{"compound": "Bi2SbSe3", "space_group": "P-3m1, trigonal", "system": "tin dopant on a bismuth site (Sn_{Bi}) (site 2 of 2), 1-in-12 replacement", "method": "r²SCAN+D3(BJ)", "theoretical gap between filled and empty levels [eV]": 0.000}
{"compound": "BiAsSe3", "system": "neutral selenium monovacancy (V_{Se}) (next to 3 Bi) in a sheet, supercell of 45 atoms", "method": "HISS+SOC", "theoretical widest gap near the Fermi level [eV]": 0.589, "theoretical gap between filled and empty levels [eV]": 0.589}
{"compound": "FeRh4Si2", "space_group": "R-3m, rhombohedral", "system": "zinc dopant on an iron site (Zn_{Fe}), 1-in-4 replacement", "method": "HSE", "density of states within about 0.4 eV of the Fermi level [states/eV per atom]": 0.222, "spin polarisation near the Fermi level [%]": -5.55, "net spin moment of the cell [μB]": 13.87, "largest spin moment on one atom [μB]": 3.616}
{"compound": "Nb8V2Mo", "space_group": "C2/m", "system": "(110) surface, 8.7 Å film", "method": "vdW-DF3-opt2", "density of states within about 0.2 eV of the Fermi level [states/eV per atom]": 1.259}
{"compound": "trilayer nickelate La4Ni3O8", "system": "tungsten dopant on a nickel site (W_{Ni}) (site 1 of 2), 1-in-6 replacement", "method": "M06-SX", "remark": "doubtful: differences from other cells or methods may come from unequal k-meshes, smearings or other settings", "largest spin moment on one atom [μB]": 1.578}
{"compound": "UO2F2", "space_group": "R-3m, rhombohedral", "system": "2D form, 3-layer-thick film", "method": "r²SCAN+D3(BJ)", "hole mass (harmonic mean over directions) [m_e]": 4.848}
{"compound": "Ta2BP", "space_group": "P63/mmc, hexagonal", "system": "neutral phosphorus monovacancy (V_{P}), supercell of 32 atoms", "method": "r²SCAN", "density of states within about 0.4 eV of the Fermi level [states/eV per atom]": 0.264}
{"compound": "HfSTe", "space_group": "P-3m1", "system": "I substituting for Te, 1 in 8", "method": "PET-OMAD-S (machine-learned potential)", "remark": "doubtful: it includes the strain energy of another functional's geometry", "substitution energy [eV]": -0.29}
{"compound": "Zr2Ti3Ni2", "space_group": "C2/m, monoclinic", "method": "r²SCAN", "density of states within about 0.2 eV of the Fermi level [states/eV per atom]": 0.973}
{"compound": "(100) CrNi4 surface", "space_group": "I4/m, tetragonal", "system": "8.3 Å thick", "method": "optB88-vdW", "remark": "doubtful: it includes the strain energy of another functional's geometry", "surface energy [J/m2]": 3.32}
{"compound": "Cd3Hg2S2Te3", "space_group": "Cm, monoclinic", "method": "r²SCAN", "energy of formation [eV/atom]": -0.43}
{"compound": "(11-20) ZrNiGe surface", "space_group": "P63mc, hexagonal", "system": "8.1 Å thick", "method": "TASK", "remark": "doubtful", "work function [eV]": 3.53}
{"compound": "Th2S2SeH2", "space_group": "R-3m, rhombohedral", "method": "r²SCAN+rVV10", "theoretical smallest direct gap [eV]": 3.030}
{"compound": "Ba2CuGa3Al4", "space_group": "P-4m2", "system": "neutral Ba vacancy, 30-atom cell", "method": "r²SCAN+rVV10", "density of states within about 0.4 eV of the Fermi level [states/eV per atom]": 0.366}
{"compound": "MgNi5P2", "space_group": "Immm", "method": "PBEsol+DMFT", "largest lasting moment of a d shell in the paramagnet [μB]": 0.085, "largest instantaneous moment of a d shell [μB]": 0.986, "mass enhancement of the quasiparticles": 1.311}
{"compound": "Ti6CoCu5", "space_group": "Cmm2", "system": "(010) surface, 12.9 Å film", "method": "r²SCAN+rVV10", "density of states within about 0.2 eV of the Fermi level [states/eV per atom]": 0.670}
{"compound": "(110) Sr2MgSb2 surface", "space_group": "Cmc21, orthorhombic", "system": "9.2 Å thick", "method": "r²SCAN+rVV10", "remark": "doubtful: it includes the strain energy of another functional's geometry", "surface energy [J/m2]": 0.93}
{"compound": "SnGeSi7C3", "space_group": "Cm, monoclinic", "method": "r²SCAN", "density of states within about 0.4 eV of the Fermi level [states/eV per atom]": 0.160, "energy of mixing from Ge2Si7C3 and Sn2Si7C3 in the Cm structure [meV/atom]": 48.39}
{"compound": "Tl2GeSe3", "space_group": "P-1, triclinic", "method": "r²SCAN", "lattice constant a [Å]": 7.005, "lattice constant b [Å]": 7.076, "lattice constant c [Å]": 8.824, "measured": "a = 6.925, b = 6.934, c = 8.771 Å (X-ray diffraction, on the paper's own axes)"}
{"compound": "(010) ordered PbS0.25Se0.75 surface", "space_group": "C2/m, monoclinic", "system": "4.3 Å thick", "method": "PET-MAD-S 1.6 (machine-learned potential)", "surface energy [J/m2]": 0.22}
{"compound": "CsZn4P3", "space_group": "P4/mmm, tetragonal", "method": "vdW-DF3-opt1", "theoretical gap between filled and empty levels [eV]": 0.000}
{"compound": "(100) ordered In0.8Ga0.2N surface", "space_group": "Imm2, orthorhombic", "system": "3.4 Å thick", "method": "DFT-LDA", "electron affinity [eV]": 4.25}
{"compound": "(11-20) Ce2O2S surface", "space_group": "P-3m1, trigonal", "system": "3.9 Å thick", "method": "PET-OMat-S (machine-learned potential)", "surface energy [J/m2]": 0.79}
{"compound": "(10-10) TaAu5 surface", "space_group": "P-62m, hexagonal", "system": "4.3 Å thick", "method": "HSE12s", "density of states within about 0.2 eV of the Fermi level [states/eV per atom]": 0.711}